Calculations on tetragonal AgI (space group P4/nmm) (+3% biaxial strain in the (001) plane, other dimensions held) with PBE+D3 yield a softest optical mode frequency at q = 0 (negative if unstable) of -32.57 cm-1. Calculations on BeMg3O4 (space group Cm) with MACE-MPA-0 (machine-learned potential) yield a softest optical mode frequency at q = 0 (negative if unstable) of -148.8 cm-1. With PBEsol, we obtain for CuAu-ordered AsGa₂Sb ((001) in-plane biaxial strain of -1.2%) a softest optical mode frequency at q = 0 (negative if unstable) of 57.17 cm-1. Calculations on hexagonal lanthanum oxysulphide ((10-10) in-plane biaxial strain of -1.2%) with PBEsol yield a softest optical mode frequency at q = 0 (negative if unstable) of 107.9 cm-1, a mean clamped-ion dielectric constant of 5.405 and a static refractive index n(0) averaged over directions of 2.325. Experiment gives unstrained La2O2S (P-3m1) an electronic permittivity of 4.67. Experiment gives unstrained La2O2S (hexagonal, P-3m1) a refractive index of 2.2 (single crystal). With vdW-DF-cx, we obtain for AgAlSSe (space group No. 24) a softest optical mode frequency at q = 0 (negative if unstable) of -28.15 cm-1. Calculations on MoPtSi₄Ti₂ (space group No. 6) with PET-MAD-S 1.6 (machine-learned potential) yield a softest optical mode frequency at q = 0 (negative if unstable) of 88.68 cm-1. With PBE, we obtain for Al₂AsP (space group No. 156) ((0001) in-plane biaxial strain of +1.2%) a softest optical mode frequency at q = 0 (negative if unstable) of 88.58 cm-1 and a mean clamped-ion dielectric constant of 8.866. Calculations on a two-dimensional crystal of PbSe (lead(II) selenide) (uniaxially strained in-plane by -0.5%, normal to a shortest lattice vector) with r²SCAN yield a softest optical mode frequency at q = 0 (negative if unstable) of 11.80 cm-1. Calculations on In₂NSb (space group No. 115) with PBEsol yield a softest optical mode frequency at q = 0 (negative if unstable) of 53.45 cm-1. With CHGNet 0.3.0 (machine-learned potential), we obtain for NiSi₂ (nickel disilicide) (space group No. 225) a softest optical mode frequency at q = 0 (negative if unstable) of -172.1 cm-1. With SevenNet-0 (machine-learned potential), we obtain for AlSe₈V₄ (space group No. 216) a softest optical mode frequency at q = 0 (negative if unstable) of 67.85 cm-1. With PBE, we obtain for a two-dimensional crystal of InSe (indium(II) selenide) (biaxial in-plane strain ε = +0.5%) a softest optical mode frequency at q = 0 (negative if unstable) of 36.69 cm-1.